First-principles data

Task: estimate the PBEsol+DMFT result for C49 titanium disilicide (space group Cmcm, No. 63) (-2% biaxial strain in the (100) plane).
Answer: largest screened d-shell local moment in the paramagnetic phase 0.035 μB, instantaneous d-shell moment (maximum over sites) 1.633 μB and effective mass enhancement 1.092

Task: estimate the DFT-HSE06 result for Al1 Ca2 O6 Ta1 (space group Fm$\bar{3}$m, No. 225).
Answer: calculated E$_g$ 5.19 eV

Task: estimate the DFT-r2SCAN result for gallium tantalate (space group C2/m, No. 12).
Answer: average ε$_∞$ 3.948 and long-wavelength refractive index n$_∞$ averaged over polarisation directions 1.987

Task: estimate the PET-OMAD-S (machine-learned potential) result for Cu2 Mg1 Si2 Sr1 (space group P$\bar{3}$m1, No. 164).
Answer: shear modulus (VRH average) 47.04 GPa, E$_{VRH}$ 115.1 GPa, elastic constant C$_{11}$ 164.4 GPa, elastic constant C$_{12}$ 41.95 GPa, elastic constant C$_{13}$ 30.69 GPa and elastic constant C$_{33}$ 105.9 GPa

Q: What does DFT-PBEsol give for NiSnSb (space group F-43m)?
A: The cell volume per atom is 20.5 Å³/atom.

Task: estimate the N12 result for Cd2 Ga1 Na1 Se4 (space group I$\bar{4}$2m, No. 121) (remark: doubtful).
Answer: average ε$_∞$ 6.358 and long-wavelength refractive index n$_∞$ averaged over polarisation directions 2.522

Task: estimate the AM05 result for Ta2GeSi3 (space group P4/nmm).
Answer: calculated E$_g$ 0.00 eV
In the lab, TaGe0.5Si1.5 (alloy) shows a band gap of 0 eV (metallic, no gap).

Task: estimate the TPSSh result for lithium niobate (space group P4mm, No. 99).
Answer: calculated lowest direct bandgap 3.683 eV
In the lab, LiNbO3 (R3c) shows a smallest direct gap of 4.3 eV (single crystal, 298 K, direct transition).

Task: estimate the HSEsol+SOC result for BaIn2Ga2 (space group I4/mmm) (at 2 GPa).
Answer: N(E) within ~0.2 eV of E$_F$ 0.186 states/eV per atom

Task: estimate the DFT-HSE06 result for Cd4Se3O (space group P-43m).
Answer: calculated E$_g$ 0.80 eV

Task: estimate the DFT-PBEsol result for In1 Pd2 Pt1 (space group P4/mmm, No. 123).
Answer: lowest ω$_{opt}$(Γ) (< 0 if imaginary) 111.7 cm⁻¹, phonon resistivity ρ$_{ph}$ perpendicular to c at T = 300 K 14.75 μΩ cm, c-axis ρ$_e$-ph at 300 K 11.62 μΩ cm, EPC constant λ 0.280 and conduction-electron mean free path at 300 K 9.143 nm

Q: What does DFT-HSE06 give for Ga2AlN3 (space group I-4m2) (+1.6% uniaxial strain along [110], other dimensions held)?
A: The calculated E$_g$ is 3.60 eV.
When Ga2AlN3 (alloy, P63mc) is measured, the band gap is 4.09 eV (film, photoluminescence peak).

Q: What does DFT-PBEsol give for Mo1 Nb1 Ru1 Ti1 (space group F$\bar{4}$3m, No. 216)?
A: The cell volume per atom is 15.2 Å³/atom.

Q: What does MACE-MPA-0 (machine-learned potential) give for In7 Ni4 Sn1 (space group P$\bar{4}$3m, No. 215)?
A: The shear modulus (VRH average) is 35.94 GPa, the E$_{VRH}$ is 92.27 GPa, the Γ-point frequency of the computational cell's topmost phonon branch is 178.1 cm⁻¹, the mixing energy relative to NiSn$_2$ and NiIn$_2$ in the Fm$\bar{3}$m structure is -12.87 meV atom⁻¹, the Poisson's ratio ν$_H$ in the Hill approximation is 0.283 and the polycrystalline longitudinal elastic wave velocity v$_l$ is 3.879 km/s.

Q: What does DFT-PBEsol give for C3 Ge5 (space group Cm, No. 8) (+1% biaxial strain in the (001) plane) (remark: without LO-TO splitting)?
A: The highest optical phonon frequency at Γ is 943 cm⁻¹.

Task: estimate the AM05 result for Mg1 O2 Sr1 (space group P4/nmm, No. 129).
Answer: lowest ω$_{opt}$(Γ) (< 0 if imaginary) 68.82 cm⁻¹, average ε$_∞$ 3.635, long-wavelength refractive index n$_∞$ averaged over polarisation directions 1.907 and birefringence (n$_e$ − n$_o$) 0.072

Task: estimate the DFT-HSE06 result for Ag1 Pt1 Y2 (space group P4/mmm, No. 123).
Answer: N(E) within ~0.2 eV of E$_F$ 0.560 states/eV per atom and mean carrier speed at the Fermi energy 6.870 10⁵ m/s

Task: estimate the DD-PBE0 result for LiZrIrPb (space group F-43m) (on the lattice of LiZrIrSn).
Answer: calculated E$_g$ 1.83 eV

Task: estimate the DFT (LDA) result for Pd1 S4 Sn1 (space group C2/m, No. 12).
Answer: cell volume per atom 19.3 Å³/atom

Task: estimate the optPBE-vdW result for Lu2ScSn3O6 (space group C2/m).
Answer: E$_{form}$ -2.63 eV/atom

Task: estimate the DFT (LDA) result for S1 Se2 Te1 Zn4 (space group Pm, No. 6).
Answer: mixing energy relative to Zn$_4$Se$_3$Te and Zn$_4$S$_3$Te in the Pmm2 structure 2.462 meV atom⁻¹, shear modulus (VRH average) 17.06 GPa, E$_{VRH}$ 41.94 GPa, Γ-point frequency of the computational cell's topmost phonon branch 300.2 cm⁻¹ and Poisson's ratio ν$_H$ in the Hill approximation 0.229

Task: estimate the DFT-HSE06 result for Br2 F4 Ge1 Rb2 (space group I4/mmm, No. 139) (+1.5% biaxial strain in the (100) plane).
Answer: calculated E$_g$ 5.30 eV

Q: What does DFT-PBEsol give for V3Mo5 (space group P4/mmm) (at 4 GPa) (remark: doubtful: the average over energy may be far from the value at the Fermi level itself, and can even change the other way)?
A: The N(E) within ~0.2 eV of E$_F$ is 0.554 states/eV per atom.

Task: estimate the MACE-MPA-0 (machine-learned potential) result for Hf1 O1 Zr2 (space group Cmmm, No. 65) (on the lattice of HfTi2O).
Answer: lowest ω$_{opt}$(Γ) (< 0 if imaginary) 165.8 cm⁻¹